With DFT-LDA, we obtain for CaMg3La2Pt4 (C222, No. 21) a density of electronic states g(E) within roughly 0.2 eV on either side of the Fermi level of 0.510 states/eV per atom.
With DFT (r2SCAN), we obtain for InS (P4_12_12, No. 92) a 50th-percentile optical transition energy of 4.840 eV.
Calculations on InAlTe3 (Pm-3m) with MS-PBEl yield a volume per atom of 30.9 Å3/atom.
Calculations on Sn5CdSe6 (C2/m) with MACE-MPA-0 (machine-learned potential) yield an enthalpy of formation of -0.44 eV per atom.
Calculations on Ca2PtNi3 (R-3m, No. 166) with DFT (PBEsol) yield a volume per atom of 15.6 Å3/atom.
Calculations on Ge3SbO4F3 (P1, No. 1) (at the lattice parameters of Ge3PO4F3) with evGW@r2SCAN yield a calculated minimum direct energy gap of 5.270 eV.
With hybrid DFT (HSE06), we obtain for AcLaTl2Te3Se (C2/m) (-1% biaxial strain in the (001) plane) an a of 16.03 Å, a b-axis lattice constant of 9.250 Å, a lattice parameter c of 9.784 Å, a theoretical density of 6.786 g/cm^3, an average nearest-neighbor distance of 3.221 Å and a d_min(Te–first shell) of 3.232 Å.
Calculations on Ag7Ga (Pmmm, No. 47) with PET-OMAD-S (machine-learned potential) yield a Hill-averaged shear modulus GH of 31.98 GPa, a Young's modulus E in the Hill approximation of 87.38 GPa, an isotropic Poisson ratio (VRH) of 0.366, a longitudinal sound speed in the polycrystalline material of 3.821 km s⁻¹, a speed of sound (shear waves, polycrystal) of 1.756 km s⁻¹ and a θD from elastic constants of 231.4 K.
With PET-OMat-S (machine-learned potential), we obtain for Mg5NbO6 (C2/m, No. 12) a Hill-averaged shear modulus GH of 70.51 GPa, a Young's modulus E in the Hill approximation of 181.8 GPa, an isotropic Poisson ratio (VRH) of 0.290, a longitudinal sound speed in the polycrystalline material of 7.553 km s⁻¹, a speed of sound (shear waves, polycrystal) of 4.111 km s⁻¹ and a θD from elastic constants of 627.6 K.
With HSE06+D3(BJ), we obtain for WMoS4 (Cm) a calculated minimum direct energy gap of 2.179 eV. Measurements on WMoS4 (alloy, P63/mmc) find a smallest direct gap of 1.92 eV (80 K, reflectance).
Calculations on Hf2TiS2Se4 (P-3m1, No. 164) with TPSS (remark: doubtful: it includes the strain energy of another functional's geometry) yield an enthalpy of formation of -1.33 eV per atom.
With MACE-MPA-0 (machine-learned potential), we obtain for K3SbO4 (P-43n, No. 218) (remark: without LO-TO splitting) an ω_max(Γ) of 706 cm-1.
Calculations on HfTiNi2Si2 (R3m, No. 160) with TM yield an effective mass of electrons of 0.74 m_0.
Calculations on YC (F-43m, No. 216) with DFT (PBEsol) yield a density of electronic states g(E) within roughly 0.2 eV on either side of the Fermi level of 0.979 states/eV per atom, an average vF of 3.702 10⁵ m/s and a ΔE (vs. Cmcm phase) of 571.3 meV atom⁻¹.
With DFT (r2SCAN), we obtain for Sn2TiO4 (P4_2/mbc, No. 135) (+1.5% biaxial strain parallel to (001)) a volume per atom of 15.8 Å3/atom.
Calculations on C11b NbSi2 (I4/mmm, No. 139) (under +2.25% shear between [100] and [001]) with DFT (r2SCAN) yield a density of electronic states g(E) within roughly 0.2 eV on either side of the Fermi level of 0.288 states/eV per atom, an average vF of 7.303 10⁵ m/s, an E_strained − E_unstrained of 4.200 meV atom⁻¹ and a shear stress of 4.184 GPa.
Calculations on Hf8Pt (I4/mmm) with SCAN+rVV10 (remark: doubtful: it includes the strain energy of another functional's geometry) yield an enthalpy of formation of -0.18 eV per atom.
Calculations on ScHfAu4Si2 (Amm2, No. 38) with DFT (r2SCAN) yield a θD from elastic constants of 244.6 K.
With DFT (r2SCAN), we obtain for CdZn5S4Te2 (R3, No. 146) a volume per atom of 23.2 Å3/atom.
Calculations on Pt7Ni5 (Pmm2) (+2% biaxial strain in the (010) plane) with hybrid DFT (HSE06) yield a density of electronic states g(E) within roughly 0.4 eV on either side of the Fermi level of 0.360 states/eV per atom, a spin polarization ratio near the Fermi energy of -12.35 % and a highest spin magnetic moment among all atomic sites of 1.344 μB.
Calculations on Xe (Im-3m) with HISS yield a calculated minimum direct energy gap of 7.852 eV and a 50th-percentile optical transition energy of 11.65 eV. Measurements on Xe (Fm-3m) find a band gap of 9.28 eV (experimental value quoted from Haensel et al.).
Calculations on CsPo (Pbam, No. 55) with DFT (PBEsol) yield a θD from elastic constants of 106.2 K.
With GLLB-SC, we obtain for Mg2PN3 (Cmc21) a calculated Eg of 6.23 eV. In the lab, it shows a band gap of 5.0 eV (powder, diffuse reflectance).
With r2SCAN+D3(BJ), we obtain for C5H5NO3S (P2_1/c, No. 14) an effective mass of electrons of 2.18 m_0.